First-principles data

Crystal  Symmetry  Case  experiment  Theory  Remark  Result
Fe5Co4Ge  R-3m, #166  -  -  r2SCAN, from the optical spectrum  -  plasma frequency of the Drude term 5.10 eV
Mg2SnGeN4  Pc, #7  -  -  r²SCAN  -  heat of formation -0.6 eV/atom
Ta2Nb3Mo2  R-3m  -  -  r²SCAN  -  V/N 17 Å³ per atom
Sc2CdN  Cmcm, #63  -  -  r2SCAN, from the Fermi surface  -  average plasma frequency 2.68 eV
MnInO3  P63cm, #185  -  -  Boltzmann equation in the hybrid HSE06  without scattering by spins  lattice thermal conductivity anisotropy κ_max/κ_min at 300 K (HSE06) 1.44; HSE06 lattice thermal conductivity along the least conductive direction at 300 K 4.55 W m⁻¹ K⁻¹; average κL at 300 K (HSE06, BTE) 5.22 W m⁻¹ K⁻¹
double hexagonal close-packed Pr  -  -  volume 34.56 Å³/atom (diffraction)  r²SCAN  -  V/N 37 Å³ per atom
hexagonal perovskite Ba5Ta4O15  -  (01-13) surface plane  -  r²SCAN  -  specific surface energy 0.9 J/m²
ordered Mg0.75Hg0.25O  Cm, #8  (11-1) surface plane  -  r²SCAN  -  specific surface energy 1.1 J/m²
Tb3As2S  C2/m  -  -  Meep, on r2SCAN+rVV10  -  193 nm extinction ratio as a wire-grid polarizer 26.0 dB; wire-grid transmittance T at λ = 193 nm 29 %
SrCu2As2  I4/mmm, #139  -  -  r2SCAN+rVV10, from the optical spectrum  -  plasma frequency of the Drude term 3.86 eV
Au2SnSeS2  Cmc21, #36  -  -  HSE06+D3  -  magnetic moment per atom 0.0 μ_B/atom
tetragonal CaTiO3  I4/mcm  gap: HSE06, wavelength: 589, thickness: 500  -  r2SCAN with independent particles and HSE06's gap, where absorption reaches 1 per μm  -  absorption onset (α = 1 μm⁻¹) 3.99 eV
Sc5Se4  I4/m, #87  (210) surface plane  -  r²SCAN  -  work function φ 3.0 eV
Cu2NiSiO5  C2/c, #15  temperature: 300  -  r2SCAN+U  without scattering by spins  lattice thermal conductivity along the most conductive direction at 300 K (BTE, r2SCAN+U) 3.63 W m⁻¹ K⁻¹; average κL at 300 K without isotope scattering (r2SCAN+U, phonon BTE) 2.61 W m⁻¹ K⁻¹; a-axis lattice thermal conductivity κ_lat at 300 K (r2SCAN+U, phonon BTE) 2.26 W m⁻¹ K⁻¹; lattice thermal conductivity along the b axis at 300 K (BTE, r2SCAN+U) 1.89 W m⁻¹ K⁻¹; κL along c at 300 K (r2SCAN+U, phonon BTE) 3.41 W m⁻¹ K⁻¹
Zr5N2  C2/c, #15  (310) surface plane  -  r²SCAN  -  work function φ 3.5 eV
ordered Mg0.25Zn0.75Se  P-43m, #215  -  -  r2SCAN+rVV10  -  V/N 23 Å³ per atom
Ti2CdC MAX phase  -  -  -  r2SCAN, from the optical spectrum  -  plasma frequency of the Drude term 4.18 eV
Sc2Ge2O7  P-1  -  -  r²SCAN  -  B0 74 GPa
ZnV3O8  Iba2, #45  -  -  HSE06, on the structure from r2SCAN+U  -  clamped-ion dielectric permittivity ε(∞) 4.35
Cr2C  P-31m  -  -  r²SCAN  -  B0 158 GPa
SrZnAsF  P4/nmm  -  -  HSE  -  HSE06 conduction-band complexity factor 1.8; me* (HSE06, lightest direction) 0.17 mₑ; HSE06 conduction-band effective mass in the heavy-mass direction 2.11 mₑ; smallest HSE06 direct gap between the first and second conduction bands near the band edge 0.55 eV; assured electron Fermi-surface complexity factor Nv*K* at the HSE06 level 1.8; assured DOS mass md* for electrons from HSE06 0.37 mₑ
Nd4N2Cl3  P-3m1, #164  -  -  vdW-DF3-opt2  -  heat of formation -1.9 eV/atom
BaTaSe3  P63/mmc, #194  (11-20) surface plane  -  r²SCAN  -  specific surface energy 0.3 J/m²
IrTe2  P-3m1  -  -  r2SCAN+D4, with independent particles  -  imaginary part of the film's refractive index at 248 nm 1.90; n (film, λ = 248 nm) 2.28
ordered ZnSe0.8S0.2  I-4, #82  temperature: 300, grain: 20, mass of: S, mass: 79.0  -  Boltzmann equation in r2SCAN, with S's mass set to 79  -  average lattice thermal conductivity at 300 K for a grain size of 20 nm (BTE, r2SCAN, atomic mass of one element modified) 4.06 W m⁻¹ K⁻¹
Ni7PdSn8  P-1  (010) surface, no spin  -  r²SCAN  -  specific surface energy 1.1 J/m²
RbHoBr4  C2/c  -  -  r2SCAN+rVV10  -  ρ 3.59 g/cm3; energy relative to competing phases 53 meV atom⁻¹
Ca3GeO  Pnma  -  -  r²SCAN  -  heat of formation -1.7 eV/atom
Ti6Ga2H  Fm-3m, #225  -  -  r²SCAN  -  ρ 5.46 g/cm3; energy relative to competing phases -2 meV atom⁻¹; cohesive energy of the solid 4.41 eV/atom; DOS at EF 0.53 per eV per atom
SrCaLaBiO6  Pc, #7  (11-2) surface plane  -  r²SCAN  may be polar  specific surface energy 1.2 J/m²
YWN2  P-1, #2  temperature: 300, grain: 20, mass of: N, mass: 56.0  -  Boltzmann equation in r2SCAN, with N's mass set to 56  without scattering by electrons  average lattice thermal conductivity at 300 K (BTE, r2SCAN) with the atomic mass of one element changed 8.09 W m⁻¹ K⁻¹; phonon thermal conductivity κph in the highest-κ direction at 300 K, from the Boltzmann equation with r2SCAN and a modified mass for one element 8.61 W m⁻¹ K⁻¹; κ_lat along the lowest-conductivity axis (T = 300 K, BTE, r²SCAN, mass of one atomic species changed) 7.21 W m⁻¹ K⁻¹; κ_lat anisotropy ratio (max/min) at 300 K from the r2SCAN phonon BTE with mass substitution on a single element 1.19; κ_lat (avg., isotopically pure, 300 K, r2SCAN-BTE, mass of one element modified) 8.12 W m⁻¹ K⁻¹; a-axis lattice thermal conductivity κ_lat at 300 K with mass substitution on one element (r2SCAN, phonon BTE) 8.60 W m⁻¹ K⁻¹
Sr3Nb2O8  R-3m, #166  -  -  a calculation of effective masses (r2SCAN on HSE06's structure, without spin-orbit coupling)  -  conduction-band density of states effective mass 0.46 mₑ; hole DOS mass 9.52 mₑ; ⟨mh*⟩ 2.99 mₑ; smallest vertical gap to the next band up among states near the conduction band edge 0.52 eV; smallest principal value of the conduction-band effective mass tensor 0.42 mₑ; heaviest principal electron mass 0.56 mₑ